{"formula": "Cs18Cu5O6Te6", "sg": "P1", "xc": "r2SCAN", "atomic volume [Å3/atom]": 41.1}
{"formula": "rhombohedral InSe", "xc": "r2SCAN", "B0 [GPa]": 19, "experiment": "bulk modulus = 24 GPa (3-layer polytype, single crystal, single-crystal X-ray diffraction under pressure)"}